| Formula | Symmetry | System | Functional | Remark | Result | experiment |
|---|---|---|---|---|---|---|
| CoFe | Pnma | - | DFT-PBEsol | - | density of states within about 0.2 eV of the Fermi level 1.129 states/eV per atom; spin polarisation near the Fermi level -42.45 %; largest spin moment on one atom 2.570 μB | CoFe (Pm-3m): ordered moment 2.9 μB (for Fe) |
| WC | P4/nmm | +2.25% biaxial strain in the (100) plane, other dimensions held | MN15-L | - | density of states within about 0.2 eV of the Fermi level 0.479 states/eV per atom; mean Fermi velocity 7.315 10⁵ m/s | - |
| La4Al3Ga | C2/m | - | OFR2 | - | density of states within about 0.2 eV of the Fermi level 0.510 states/eV per atom | - |
| Pt2Mo2TiTa3 | I4mm | - | DFT-HSE06 | - | density of states within about 0.2 eV of the Fermi level 0.570 states/eV per atom | - |
| Ga2AgSc2 | P4/mbm | - | DFT (LDA) | - | density of states within about 0.2 eV of the Fermi level 0.675 states/eV per atom | - |
| Fe3Pd | P2/m | - | PBEsol+SOC | - | density of states within about 0.2 eV of the Fermi level 0.773 states/eV per atom; largest spin moment on one atom 2.687 μB; largest orbital moment on one atom, in size 0.058 μB | - |
| Zr5Co | Cmmm | - | DFT-PBEsol | - | density of states within about 0.2 eV of the Fermi level 1.300 states/eV per atom | - |
| Ba2CoOsO6 | Fm-3m | - | PBEsol+SOC | not the ground state | density of states within about 0.2 eV of the Fermi level 0.792 states/eV per atom; largest spin moment on one atom 2.556 μB; largest orbital moment on one atom, in size 0.214 μB | - |
| Ni3Co5 | Cmmm | - | DFT-r2SCAN | - | density of states within about 0.2 eV of the Fermi level 0.852 states/eV per atom; spin polarisation near the Fermi level -70.06 %; largest spin moment on one atom 1.930 μB | - |
| D03 SnCu3 | - | - | DFT-r2SCAN | - | density of states within about 0.2 eV of the Fermi level 0.200 states/eV per atom; mean Fermi velocity 13.13 10⁵ m/s | - |
| Al3InN3P | Cm | - | MS-PBEl | - | density of states within about 0.2 eV of the Fermi level 0.069 states/eV per atom | - |
| ordered Sn0.5Ge0.5GaP2 | Fmm2 | fixed SnIn2GeP4 cell | DFT-HSE06 | - | density of states within about 0.2 eV of the Fermi level 0.216 states/eV per atom | - |
| Pb3GaMn4 | R3 | fixed Mn4GaGe3 cell | DFT-PBEsol | - | density of states within about 0.2 eV of the Fermi level 0.745 states/eV per atom; spin polarisation near the Fermi level -1.33 %; largest spin moment on one atom 1.656 μB | - |
| SnTaTiS6 | Cm | fixed HfTaSnS6 cell | r2SCAN+rVV10 | - | density of states within about 0.2 eV of the Fermi level 0.300 states/eV per atom | - |
| NiCaSi2 | Cmmm | - | TM | - | density of states within about 0.2 eV of the Fermi level 0.397 states/eV per atom; energy relative to the Cmcm structure 26.30 meV/atom | - |
| SnWTi2 | Cmcm | under +2.25% shear between [010] and [001] | DFT-PBEsol | - | density of states within about 0.2 eV of the Fermi level 0.410 states/eV per atom; energy relative to the unstrained cell 1.617 meV/atom; shear stress 1.327 GPa | - |
| W2NbHfSi2 | Amm2 | - | DFT-PBEsol | - | density of states within about 0.2 eV of the Fermi level 0.422 states/eV per atom | - |
| MnHfSe4 | C2/m | - | DFT-PBEsol | - | density of states within about 0.2 eV of the Fermi level 0.251 states/eV per atom; spin polarisation near the Fermi level 56.43 %; largest spin moment on one atom 3.406 μB | - |
| Y4Sb3S | Pmm2 | fixed Y4Sb3Se cell | r2SCAN+rVV10 | - | density of states within about 0.2 eV of the Fermi level 0.344 states/eV per atom | - |
| CuNi2Ru3 | P4mm | (001) plane strained biaxially by -2.25%, remaining dimensions unchanged | DFT (LDA) | - | density of states within about 0.2 eV of the Fermi level 1.192 states/eV per atom | - |
| NiPt | R-3m | - | BEEF-vdW | - | density of states within about 0.2 eV of the Fermi level 1.425 states/eV per atom; mean Fermi velocity 3.254 10⁵ m/s; spin polarisation near the Fermi level -68.68 %; largest spin moment on one atom 0.789 μB | Ni0.5Pt0.5 (alloy, Fm-3m): ordered moment 0.28 μB (for Ni, magnetic diffuse neutron scattering) |
| Hf2Ni3Cu3 | R32 | - | SCAN+rVV10 | - | density of states within about 0.2 eV of the Fermi level 0.428 states/eV per atom | - |
| Pb2SnLa6 | Amm2 | - | vdW-DF3-opt2 | - | density of states within about 0.2 eV of the Fermi level 1.091 states/eV per atom | - |
| InHg2Y2 | P4/mbm | - | DFT-r2SCAN | - | density of states within about 0.2 eV of the Fermi level 0.570 states/eV per atom | - |
| InSc2SrGe | I4mm | - | BEEF-vdW | - | density of states within about 0.2 eV of the Fermi level 1.141 states/eV per atom | - |
| WTa5 | P-3m1 | - | BEEF-vdW | - | density of states within about 0.2 eV of the Fermi level 1.177 states/eV per atom | - |
| Bi2CaAg4 | C2/m | - | mTASK | - | density of states within about 0.2 eV of the Fermi level 0.120 states/eV per atom | - |
| Tl2AsBi | I-42d | under biaxial strain of -1.2% in the (110) plane | DFT-PBEsol | - | density of states within about 0.2 eV of the Fermi level 0.169 states/eV per atom; energy relative to the unstrained cell 1.819 meV/atom; mean in-plane stress, positive in tension -0.703 GPa | - |
| BiInAu2Pd | P3m1 | - | r2SCAN+rVV10 | - | density of states within about 0.2 eV of the Fermi level 0.402 states/eV per atom | - |
| HfGdN2 | R-3m | - | PBEsol+SOC | - | density of states within about 0.2 eV of the Fermi level 0.263 states/eV per atom; largest spin moment on one atom 6.685 μB; largest orbital moment on one atom, in size 0.038 μB | - |
| CSe2 | P63/mmc | - | DFT (LDA) | - | density of states within about 0.2 eV of the Fermi level 0.574 states/eV per atom; energy relative to the Cmce structure 660.6 meV/atom | - |
| Sn4Cu2La3 | C2/m | under biaxial strain of +2% in the (100) plane | DFT-r2SCAN | - | density of states within about 0.2 eV of the Fermi level 0.419 states/eV per atom; energy relative to the unstrained cell 9.833 meV/atom; mean in-plane stress, positive in tension 2.825 GPa | - |